Computed values

[r²SCAN+rVV10] tetragonal Ra₃TiS₅ (radium titanium sulfide) (No. 140) (remark: without LO-TO splitting): top zone-centre optical mode = 465 cm-1
[r²SCAN+rVV10] hexagonal tungsten diselenide (WSe₂) (No. 186) (remark: without LO-TO splitting): top zone-centre optical mode = 311 cm-1 [lab value: WSe2 (P63/mmc): highest zone-centre phonon 310 cm⁻¹ (resonant Raman scattering)]
[r2SCAN] tetragonal Nb₉VO₂₅ (niobium vanadium oxide) (No. 82) (remark: has imaginary modes; without LO-TO splitting): top zone-centre optical mode = 1001 cm-1
[r2SCAN] tetragonal MgNbVO₆ (magnesium niobium vanadium oxide) (No. 102) (remark: has imaginary modes; without LO-TO splitting): top zone-centre optical mode = 857 cm-1
[r2SCAN] orthorhombic BaZn₂Ti₂O₇ (barium zinc titanium oxide) (No. 44) (remark: without LO-TO splitting): top zone-centre optical mode = 739 cm-1
[r²SCAN+U] orthorhombic CdZnCo₂F₈ (cadmium zinc cobalt fluoride) (No. 65) (remark: without LO-TO splitting): top zone-centre optical mode = 509 cm-1
[r²SCAN+U] Mg2FeAsO6 (R3) (remark: without LO-TO splitting): top zone-centre optical mode = 730 cm-1
[r2SCAN] CsCl-type MgPd (remark: without LO-TO splitting): top zone-centre optical mode = 243 cm-1
[r²SCAN+U] Tl3VF6 (R-3m) (remark: without LO-TO splitting): top zone-centre optical mode = 516 cm-1
[r2SCAN] monoclinic K₃GaO₃ (potassium gallium oxide) (No. 12) (remark: without LO-TO splitting): top zone-centre optical mode = 649 cm-1
[r2SCAN] orthorhombic AgRhF₇ (silver rhodium fluoride) (No. 62) (remark: without LO-TO splitting): top zone-centre optical mode = 714 cm-1
[r²SCAN+U] monoclinic Ca₂CrTaO₆ (calcium chromium tantalum oxide) (No. 12) (remark: without LO-TO splitting): top zone-centre optical mode = 847 cm-1
[r2SCAN] Sr2MgZrS5 (Cmc21) (remark: without LO-TO splitting): top zone-centre optical mode = 431 cm-1
[r2SCAN] V4O5(AsO4)2 (P1) (remark: without LO-TO splitting): top zone-centre optical mode = 896 cm-1
[r²SCAN+U+rVV10] C3H9F6N3O2V2 (P2221) (remark: has imaginary modes; without LO-TO splitting): top zone-centre optical mode = 3380 cm-1
[r²SCAN+rVV10] vacancy-ordered double perovskite Cs2PtBr6 (Fm-3m) (remark: without LO-TO splitting): top zone-centre optical mode = 228 cm-1